Computed values

Within DFT-PBEsol, the point defect N_O (site 3 of 3) in ordered Ge0.25Si0.75O2 (space group Cmmm, #65) (N doping level: 6.25%) is found to have a net spin magnetic moment per cell of 0.999 Bohr magnetons and a largest local spin magnetic moment μ_spin of 0.549 Bohr magnetons.
The (10-10) surface of AgAu (space group R-3m, #166) (5.1 Å thin film) was studied in DFT-PBEsol (remark: doubtful: it includes the strain energy of another functional's geometry), where its specific surface energy equals 1.4 J/m2.
Within DFT-PBEsol, Ge2NiPd (space group P21/m, #11) is found to have a density of electronic states g(E) within roughly 0.2 eV on either side of the Fermi level of 0.368 states/eV per atom.
Within DFT-PBE, dicalcium nitride (Ca2N) (space group R-3m, #166) is found to have a mean atomic volume of 24 A^3/atom. Measurements on it find a volume of 24.02 Å³/atom (298 K, diffraction).
Within DFT (r2SCAN), the (0001) surface of beta-Sn3N4 (space group P63/m) (5.2 Å film) is found to have a theoretical E_gap of 0.2 eV. Experimentally, bulk Sn3N4 (Fd-3m) has a band gap of 1.6 eV (powder, soft X-ray absorption and emission spectroscopy).
The (110) surface of γ''-iron mononitride (7.4 Å thin film) was studied in DFT (r2SCAN) (remark: doubtful), where its specific surface energy equals 1.8 J/m2.
The point defect In_Ge (site 2 of 3) in ordered Ge0.75Si0.25 (space group P-6m2, #187) (In doping level: 4.17%) was studied in SCAN, where its theoretical highest occupied to lowest unoccupied eigenvalue gap equals 0.000 eV.
Within vdW-DF2, a slab cut parallel to the (001) plane of ordered Mg0.5Zn0.5O (~9 Å thick ({100} of the parent cubic lattice), outermost Zn replaced by Cu) is found to have a density of electronic states g(E) within roughly 0.2 eV on either side of the Fermi level of 0.245 states/eV per atom.
Within PBE+D3(BJ), Hf2PtS8Zr (space group P-1, #2) is found to have an electron effective mass m* of 0.51 mₑ.
LaH3 (space group Fm-3m) was studied in DFT-PBEsol (remark: doubtful), where its density of electronic states g(E) within roughly 0.2 eV on either side of the Fermi level equals 0.036 states/eV per atom.
Within DFT (LDA), the (110) surface of RuCoAl2 (space group P4/mmm) (4.1 Å film) (remark: doubtful: it includes the strain energy of another functional's geometry) is found to have a specific surface energy of 2.8 J/m2.
Within WC, zirconium nitride (ZrN) (space group P63/mmc, #194) (remark: doubtful: it includes the strain energy of another functional's geometry) is found to have a heat of formation of -1.9 eV atom⁻¹. Experiment gives ZrN (Fm-3m) a formation enthalpy of -365.5 kJ/mol (298 K).
Within DFT-PBE, the (100) surface of zirconium germanate (ZrGeO4) (space group I-4m2, #119) (3.9 Å thin film) is found to have a specific surface energy of 0.6 J/m2.
A neutral Al vacancy (site 2 of 3) in Zn2GaAl3O8 (space group Cm) (28-atom cell, from the pure elements) was studied in SevenNet-0 (machine-learned potential), where its formation energy E_f equals 10.2 eV.
The neutral point defect Y_Sc (site 1 of 2) in N5Sc3Y2 (space group C2/m, #12) (relative to the pure elements, supercell of 30 atoms) was studied in DFT-PBEsol, where its formation energy E_f equals 0.6 eV.
AlCu (space group P21/m, #11) was studied in DFT-PBEsol, where its closest atom–atom distance equals 2.501 angstrom.
Within DFT-PBE, the point defect Zn_In in a sheet of ordered In0.25Ga0.75Se (1-in-4 replacement) (remark: doubtful: the moment doesn't fit the electron count, so bands are partly filled on this k-mesh) is found to have a net spin magnetic moment per cell of 0.500 Bohr magnetons and a largest local spin magnetic moment μ_spin of 0.043 Bohr magnetons.
The (100) surface of NbPS4 (space group I-4, #82) (5.6 Å thin film) was studied in hybrid DFT (HSE06) (remark: doubtful: the cells may differ in a second way, such as a distortion that only some of them made, so their differences needn't come from the stated change), where its theoretical E_gap equals 1.9 eV.
A neutral P-on-Ga antisite in InGaPAs (space group I212121) (32-atom cell, from the pure elements) was studied in MACE-MPA-0 (machine-learned potential), where its formation energy E_f equals 1.8 eV.
Within DFT (r2SCAN), the point defect Hg_Al (site 3 of 6) in Al6GaP7 (space group Cm, #8) (1-in-18 replacement) is found to have an a-axis lattice constant of 16.94 angstrom, a length of lattice vector b of 3.876 angstrom, a c-axis length of 9.518 angstrom, an average distance from the dopant site to its 4 nearest neighbors of 2.521 angstrom and a ΔV_atom/V_atom of 0.884 %.
Within DFT-PBE, Na2SbNbO6 (space group Fm-3m) is found to have a Hill-averaged shear modulus GH of 104.3 GPa, an E_Hill of 260.4 GPa, a c11 of 384.3 GPa, a c12 of 66.22 GPa, a c44 of 78.15 GPa and a highest Γ-point phonon frequency of the simulation cell of 887.2 cm⁻¹.
tin dioxide (SnO2) (space group P3121, #152) was studied in DFT-PBE, where its heat of formation equals -1.3 eV atom⁻¹. Experimentally, SnO2 (tetragonal, P42/mnm) has a formation enthalpy of -577.63 kJ/mol (298 K).
Within PET-MAD-S 1.6 (machine-learned potential), a sheet of SnGeS2TeSe is found to have a heat of formation of -0.2 eV atom⁻¹.
A freestanding sheet of BiSbSe2Te (space group R3m, #160) (layer count 1) was studied in PBE+D3(BJ) (remark: doubtful), where its conduction band minimum below the vacuum level equals 4.2 eV.